SOGGA gives ZrSi2-type HfSi2 ((010)-plane biaxial strain: +1.5%) a minimum optical phonon frequency ω_min at the Γ point (imaginary modes negative) of 112.7 cm^-1. PBEsol gives Ag4SSeTe4Ti2 (Cm) an enthalpy of formation of -0.34 eV per atom. PET-OMat-S (machine-learned potential) gives GePd4Si (Imma) a transverse acoustic velocity v_T in polycrystalline form of 1.862 km s⁻¹ and a θ_D^el of 252.2 K. GW (G0W0@HSE06) predicts that SSe5Sn3 (R3) ([1-100], [11-20] shear strain component = +1.2%) has a calculated E_g of 1.61 eV. In the lab, unstrained SSe5Sn3 (alloy, P-3m1) shows an optical gap of 1.41 eV (300 K, piezoreflectance). HSE06 gives As2Ga4InP3 (R3m) (+1.5% strain along [11-20], no Poisson relaxation) a minimum optical phonon frequency ω_min at the Γ point (imaginary modes negative) of 46.28 cm^-1. PBEsol predicts that GaLi2LuS4 (I-4) has an elastic constant C13 of 36.82 GPa, an elastic constant C33 of 55.62 GPa, an elastic constant C44 of 17.32 GPa, a Poisson's ratio (Hill) of 0.358, a longitudinal wave speed c_L in a polycrystal of 3.935 km s⁻¹ and a transverse acoustic velocity v_T in polycrystalline form of 1.850 km s⁻¹. WC predicts that NiPdSi2 (P4/mmm) (in the unit cell of PdNiGa2) has a DOS near E_F (about ±0.2 eV) of 0.410 states/eV per atom and a Fermi velocity averaged over the Fermi surface of 6.480 10⁵ m/s. r²SCAN predicts that fluorite CaF2 ([001], [110] shear strain component = +2.25%) has an average nearest-neighbour interatomic distance of 2.338 Å, a shortest F nearest-neighbour distance of 2.338 Å and a distance from F to its farthest first-shell neighbor of 2.374 Å. PBEsol gives CaCrF6 (R-3) a net magnetic moment μ of 0.25 μB per atom. PET-OMAD-S (machine-learned potential) gives In3GaP2Sb2 (Cm) (remark: without LO-TO splitting) a highest Γ-point phonon frequency of 314 cm^-1. PBEsol predicts that Co2MgMn (P4/mmm) ((001)-plane biaxial strain: -0.75%) has a minimum optical phonon frequency ω_min at the Γ point (imaginary modes negative) of 195.7 cm^-1. r²SCAN gives CuPdS4V2 (P-3m1) a mass per unit volume of 5.214 g/cm³, an average nearest-neighbour interatomic distance of 2.247 Å, an a of 3.166 Å, a lattice constant c of 14.68 Å and an average nearest-neighbor distance at the 2-coordinate Cu site of 2.152 Å. MACE-MPA-0 (machine-learned potential) predicts that Mg3O4Sr (Cmmm) has a mean atomic volume of 11.6 Å³ per atom. r2SCAN+rVV10 gives BeTe (P-3m1) a mean atomic volume of 23.7 Å³ per atom. r2SCAN+D3(BJ) predicts that Hf3S2Se2Te2 (P3m1) has an enthalpy of formation of -1.46 eV per atom. PET-OMAD-S (machine-learned potential) predicts that I6IrLiRb2 (P-3m1) (under 1 GPa pressure) (remark: without LO-TO splitting) has a highest Γ-point phonon frequency of 258 cm^-1. optB88-vdW gives Ag2BO4Sc (I-4) a calculated E_g of 1.01 eV. PBEsol predicts that C4Co4LuY3 (I-42m) has a K_0 of 152 GPa. PBEsol gives Sr2ZrFeO6 (Fm-3m) (remark: doubtful) a minimum optical phonon frequency ω_min at the Γ point (imaginary modes negative) of -62.28 cm^-1. HSE06 predicts that S3Se2TeTl3Y3 (Cm) has a hole effective mass m_h* harmonically averaged over directions of 0.329 m_0. SevenNet-0 (machine-learned potential) predicts that AgLi3O6Sn2 (P21) has a mean atomic volume of 14.1 Å³ per atom. HSE06 gives Mg5ZnTe6 (P-31m) (+2% uniaxial strain along [0001]) a calculated E_g of 0.52 eV. r²SCAN gives CuKSe (P-6m2) a mean atomic volume of 24.2 Å³ per atom. In experiments on CuKSe (P63/mmc), the volume is 24.06 Å³/atom (diffraction). r²SCAN predicts that Cu2Se5Sr2Ti (C2/m) has a calculated E_g of 0.00 eV. LDA predicts that Rh2ScZr (P4/mmm) has a DOS near E_F (about ±0.2 eV) of 0.719 states/eV per atom. AM05 gives TaNi5Al4 (P4/mmm) a DOS near E_F (about ±0.2 eV) of 0.549 states/eV per atom. LDA gives Cu2InSScSe3 (P1) a mean atomic volume of 22.4 Å³ per atom. HSE06 gives FrI4Na3 (Cmmm) a calculated smallest direct gap of 4.097 eV. r2SCAN+rVV10 predicts that As4BaSn4Sr (P2/m) has a minimum optical phonon frequency ω_min at the Γ point (imaginary modes negative) of 61.42 cm^-1. PBE0 predicts that zircon GdO4V has a maximum spin magnetic moment on a single atom of 6.948 μB. optB86b-vdW predicts that delta-NW (P-6m2) ([1-100], [11-20] shear strain component = +5.4%) has a calculated E_g of 0.00 eV. OFR2 gives NbSiTa2 (Ama2) a mean atomic volume of 16.4 Å³ per atom.